Computed values

Compound; Space group; Case; Theory; Remark; Highest-frequency Γ mode without LO–TO splitting [cm^-1]; experimental value
monoclinic CoAgAl5; Cm; -; MACE-MPA-0 (machine-learned potential); without LO-TO splitting; 315; -
rhombohedral ordered In0.25Ga0.75Sb; R3m; -; PET-OMAD-S (machine-learned potential); without LO-TO splitting; 210; -
MgCdCu4O6; Cm; -; CHGNet 0.3.0 (machine-learned potential); without LO-TO splitting; 437; -
tetragonal RuCuAg; I4mm; -; PET-OMAD-S (machine-learned potential); without LO-TO splitting; 225; -
trigonal InGaNSb; P3m1; -; PBE; without LO-TO splitting; 644; -
tetragonal SrTiO3; P4mm; -; PBEsol; without LO-TO splitting; 545; SrTiO3 (cubic perovskite, Pm-3m): highest zone-centre phonon = 546.1 cm⁻¹ (single crystal, 300 K, FTIR reflectivity)
cubic ordered AlAs0.25P0.75; P-43m; on the lattice of Ga4AsP3; PBE; without LO-TO splitting; 413; -
CsCl-type RbBr; Pm-3m; +2.25% uniaxial strain along [110]; PBEsol; without LO-TO splitting; 81; RbBr (Fm-3m): highest zone-centre phonon = 88 cm⁻¹ (film, far-infrared transmission)